DFT results

- Y2PdAg (P4/mmm): PET-OMat-S (machine-learned potential) cell volume per atom 22.9 Å3/atom
- In<sub>5</sub>PSb<sub>4</sub> (R3m), +1.5% biaxial strain parallel to (0001): HISS cell volume per atom 33.2 Å3/atom
- Mg<sub>4</sub>ZnSe<sub>5</sub> (R3m): PET-MAD-S 1.6 (machine-learned potential) cell volume per atom 25.6 Å3/atom
- AlTe (aluminum monotelluride) (R-3m), -1.5% biaxial strain parallel to (0001): r²SCAN+rVV10 cell volume per atom 30.8 Å3/atom
- YCo2BSi (I4mm): r²SCAN cell volume per atom 12.9 Å3/atom
- AuCu<sub>2</sub>PSe<sub>4</sub> (I-42m): MACE-MPA-0 (machine-learned potential) cell volume per atom 22.3 Å3/atom
- Ga<sub>2</sub>AlB<sub>2</sub>N<sub>5</sub> (Cm): r²SCAN+D3(BJ) cell volume per atom 8.8 Å3/atom
- SrSnTe<sub>2</sub> (R-3m): r²SCAN cell volume per atom 35.5 Å3/atom
- Ti<sub>5</sub>WSb<sub>2</sub> (P-4m2): HSE06 cell volume per atom 17.1 Å3/atom
- Fe<sub>2</sub>CuAl<sub>3</sub> (P4/mmm), -1.5% [110] uniaxial strain: PBEsol cell volume per atom 11.8 Å3/atom
- TiNiIrSn (I-4m2): PBEsol cell volume per atom 14.9 Å3/atom
- H<sub>6</sub>O<sub>2</sub>ICl (R3m): PET-MAD-S 1.6+D3(BJ) (machine-learned potential) cell volume per atom 13.6 Å3/atom
- TiNiCuSi<sub>2</sub> (I-4m2): SevenNet-0 (machine-learned potential) cell volume per atom 13.3 Å3/atom
- RbCdSbBr3Cl3 (P1), under uniaxial strain of -1.6% in the [100] direction: r²SCAN cell volume per atom 35.2 Å3/atom
- Ti3Fe2Pd (P4/mmm): PBEsol cell volume per atom 13.4 Å3/atom
- LiNbOsPb (F-43m): HSE06 cell volume per atom 16.3 Å3/atom
- Ta<sub>3</sub>NbCo<sub>4</sub>Ge<sub>4</sub> (P-43m): MACE-MPA-0+D3(BJ) (machine-learned potential) cell volume per atom 15.3 Å3/atom
- SeO<sub>2</sub> (selenium dioxide) (Pmc2<sub>1</sub>), +3% [010] uniaxial strain: r²SCAN+D3(BJ) cell volume per atom 14.3 Å3/atom [observed: unstrained SeO2 (P42/mbc): volume 14.58 Å³/atom (139 K, diffraction)]
- Sn<sub>2</sub>Bi<sub>2</sub>Te<sub>2</sub>S<sub>3</sub> (Cm): LDA cell volume per atom 29.0 Å3/atom
- BaSrAsI (R3m), +0.8% biaxial strain in the (11-20) plane: LDA cell volume per atom 36.3 Å3/atom
- Ge<sub>3</sub>Si<sub>7</sub> (Imm2), -0.5% [010] uniaxial strain: HSE06 cell volume per atom 20.8 Å3/atom
- Ni<sub>2</sub>AlSi<sub>2</sub> (P-3m1): HSE06 cell volume per atom 12.5 Å3/atom
- HgGa<sub>4</sub>P<sub>4</sub>Se (R3m): r²SCAN cell volume per atom 21.7 Å3/atom
- CaZn<sub>3</sub>Al<sub>4</sub> (P4/mmm): LDA cell volume per atom 17.6 Å3/atom